First-principles data

VO4Cl (space group Cmc21) was studied in r2SCAN+rVV10, where its density equals 3.06 g/cm³, its energy above competing phases equals 237 meV/atom and its cohesive energy equals 4.21 eV/atom. FeTl2IF4 (space group P4/mmm) was studied in r2SCAN, where its density equals 6.75 g/cm³, its energy above competing phases equals 24 meV/atom and its cohesive energy equals 3.69 eV/atom. Within r2SCAN, SnIrLi3 (space group R3m) is found to have a density of 6.99 g/cm³, a cohesive energy of 3.36 eV/atom and a states at Fermi level of 0.352 per eV per atom. Al3ScMgSiN6 (space group P21) was studied in r2SCAN, where its density equals 3.30 g/cm³, its energy above competing phases equals 65 meV/atom and its cohesive energy equals 5.73 eV/atom. Within PBEsol, CdCa2Sr (space group Cmcm) is found to have a density of 3.12 g/cm³ and a states at Fermi level of 1.08 per eV per atom. Within r2SCAN+rVV10, Pb4TeBr6 (space group Cm) is found to have a density of 6.95 g/cm³ and a cohesive energy of 3.09 eV/atom. AlLaN2 (space group P4/nmm) was studied in r2SCAN, where its density equals 6.09 g/cm³, its energy above competing phases equals 105 meV/atom and its cohesive energy equals 5.76 eV/atom. AuPt (space group R-3m) was studied in r2SCAN, where its density equals 19.94 g/cm³, its energy above competing phases equals 30 meV/atom, its cohesive energy equals 4.52 eV/atom and its states at Fermi level equals 0.82 per eV per atom. Within r2SCAN+rVV10, ordered Na2W0.5Mo1.5O7 (space group C2/c) is found to have a density of 4.26 g/cm³, an energy above competing phases of -3 meV/atom and a cohesive energy of 5.48 eV/atom. Au2Cs2P2S6 (space group C2/m) was studied in r2SCAN+rVV10, where its density equals 4.67 g/cm³, its energy above competing phases equals -20 meV/atom and its cohesive energy equals 3.62 eV/atom. Within r2SCAN+rVV10, GeIr2Se2S (space group P21) is found to have a density of 10.49 g/cm³, an energy above competing phases of -15 meV/atom and a cohesive energy of 5.13 eV/atom. Sn3Ir2OsTh3 (space group P-62m) was studied in PBEsol, where its density equals 13.61 g/cm³ and its states at Fermi level equals 0.49 per eV per atom. Ga7Ni11Nb2 (space group P-3m1) was studied in r2SCAN, where its density equals 8.87 g/cm³, its energy above competing phases equals 37 meV/atom, its cohesive energy equals 4.55 eV/atom and its states at Fermi level equals 0.60 per eV per atom. Within r2SCAN, LiMoIr6 (space group P4/mmm) is found to have a density of 18.68 g/cm³, a cohesive energy of 6.49 eV/atom and a states at Fermi level of 0.714 per eV per atom. Within r2SCAN+rVV10, TlMg5CaF (space group P4/nmm) is found to have a density of 3.70 g/cm³, an energy above competing phases of 23 meV/atom, a cohesive energy of 2.69 eV/atom and a states at Fermi level of 0.24 per eV per atom. GaBaH5 (space group R32) was studied in PBE, where its density equals 3.95 g/cm³, its energy above competing phases equals 37 meV/atom and its cohesive energy equals 2.50 eV/atom. LaOS (space group Cmce) was studied in r2SCAN, where its density equals 5.29 g/cm³, its energy above competing phases equals -2 meV/atom and its cohesive energy equals 6.14 eV/atom. Within r2SCAN+D4, hafnium nitride iodide (space group Cmcm) is found to have a density of 6.95 g/cm³ and an energy above competing phases of 8 meV/atom. Within r2SCAN, delafossite CuAlO2 (space group R-3m) is found to have a density of 5.14 g/cm³, an energy above competing phases of -29 meV/atom and a cohesive energy of 5.58 eV/atom. Measurements on CuAlO2 (R-3m) find a density of 5.104 g/cm³ (rhombohedral, X-ray). Within r2SCAN, lithium chloride (space group Pm-3n) is found to have a density of 1.38 g/cm³, an energy above competing phases of 53 meV/atom and a cohesive energy of 3.45 eV/atom. Experiment gives LiCl (Fm-3m) a density of 2.07 g/cm³ (theoretical density) and a cohesive energy of 3.59 eV per atom (with the zero-point energy taken out). BeNaSb (space group P63/mmc) was studied in r2SCAN+rVV10, where its density equals 3.74 g/cm³, its energy above competing phases equals 5 meV/atom and its cohesive energy equals 2.89 eV/atom. Measurements on it find a density of 3.71 g/cm³ (Ni2In type, directly measured density). Within r2SCAN, PdCaH2 (space group P4/mmm) is found to have a density of 5.14 g/cm³, an energy above competing phases of 13 meV/atom, a cohesive energy of 3.32 eV/atom and a states at Fermi level of 0.25 per eV per atom. B2 AuLu (space group Pm-3m) was studied in r2SCAN, where its density equals 14.36 g/cm³, its energy above competing phases equals 17 meV/atom, its cohesive energy equals 4.79 eV/atom and its states at Fermi level equals 0.45 per eV per atom. Within r2SCAN, Ba3RaN (space group Pmma) (without spin polarization) is found to have a density of 4.06 g/cm³, a cohesive energy of 2.78 eV/atom and a states at Fermi level of 0.961 per eV per atom. Within r2SCAN, SnAlBa (space group P-6m2) is found to have a density of 4.81 g/cm³, an energy above competing phases of 15 meV/atom, a cohesive energy of 3.53 eV/atom and a states at Fermi level of 0.45 per eV per atom. Tl2Bi2TeSe3 (space group R3m) was studied in r2SCAN, where its density equals 7.85 g/cm³, its energy above competing phases equals 5 meV/atom and its cohesive energy equals 2.79 eV/atom. GaCaN (space group P4/nmm) was studied in HSE06, where its density equals 4.28 g/cm³ and its energy above competing phases equals 7 meV/atom. When GaCaN (phase not stated) is measured, the density is 4.268 g/cm³ (tetragonal, X-ray density). Within r2SCAN, B2 IrSc is found to have a density of 11.89 g/cm³, an energy above competing phases of -122 meV/atom, a cohesive energy of 6.70 eV/atom and a states at Fermi level of 0.19 per eV per atom. Hg4Rh (space group Im-3m) was studied in PBEsol, where its density equals 12.61 g/cm³ and its states at Fermi level equals 0.48 per eV per atom. Within r2SCAN+rVV10, MgBaTe2 (space group R-3m) is found to have a density of 5.11 g/cm³, an energy above competing phases of 97 meV/atom and a cohesive energy of 3.74 eV/atom. Within r2SCAN, NaGe6As6 (space group C2/m) is found to have a density of 4.81 g/cm³, an energy above competing phases of 40 meV/atom, a cohesive energy of 3.30 eV/atom and a states at Fermi level of 0.32 per eV per atom. Within r2SCAN, RbClO3 (space group R3m) is found to have a density of 3.24 g/cm³, an energy above competing phases of 97 meV/atom and a cohesive energy of 2.92 eV/atom. As measured, it has a density of 3.184 g/cm³ (293 K).